DFT results

## TaNiGa (Cmcm), under biaxial strain of -3% in the (010) plane
EV93 results
density of states N(E) averaged over approximately EF ± 0.2 eV: 0.466 states/eV per atom

## PbHfS3 (R3c), under biaxial strain of -1.6% in the (0001) plane
HSE06 hybrid DFT results
volume per atom: 23 Å^3/atom
experimental value: unstrained PbHfS3 (Pnma): volume 23.40 Å³/atom (diffraction)